{"compound": "Fr3CaMn2F9", "space_group": "P-3m1", "method": "r²SCAN+U", "atomic volume [Å3/atom]": 17.5}
{"compound": "Bi4MnS7 (bismuth manganese sulfide)", "space_group": "C2/m, No. 12", "method": "r²SCAN+rVV10", "atomic volume [Å3/atom]": 24.2, "expt.": "volume 24.44 Å³/atom (293 K, diffraction)"}